TiCoCuSn intermetallic [F-43m] | SCAN | ΔHf: -0.3 eV per atom
HfVF6 (hafnium vanadium fluoride) [Fm-3m] | RPA@r²SCAN | ΔHf: -3.5 eV per atom
Ag2HgSnSSe3 [Cm] | DFT (r2SCAN) | ΔHf: -0.3 eV per atom
Cs3ClBr2 [P-3m1] | MS2 (remark: doubtful: it includes the strain energy of another functional's geometry) | ΔHf: -2.0 eV per atom
NbPtZn intermetallic [P-6m2] | DFT (LDA) | ΔHf: -0.5 eV per atom
Cu2O3 [Fdd2] | DFT (r2SCAN) (remark: doubtful: two programs disagree under PBEsol) | ΔHf: -0.6 eV per atom
ordered ZnSnAs1.5Sb0.5 [C2] | hybrid DFT (HSE06) | ΔHf: -0.2 eV per atom
Sr2AlO3H [I4mm] | MACE-MPA-0 (machine-learned potential) | ΔHf: -2.5 eV per atom
Au2Ag3 intermetallic [C2/m] | MACE-MPA-0 (machine-learned potential) | ΔHf: -0.1 eV per atom
Cd4Pt2InAl [P-6m2] | r²SCAN+SOC | ΔHf: -0.4 eV per atom
Mg2Zn4TeSSe4 [C2/m] | DFT (PBEsol) | ΔHf: -0.6 eV per atom
BaTiO3 [R-3] | DFT (PBEsol) | ΔHf: -3.1 eV per atom; vs experimental value: BaTiO3 (P4mm): formation enthalpy -1660 kJ/mol (298 K, Barin's thermochemical tables)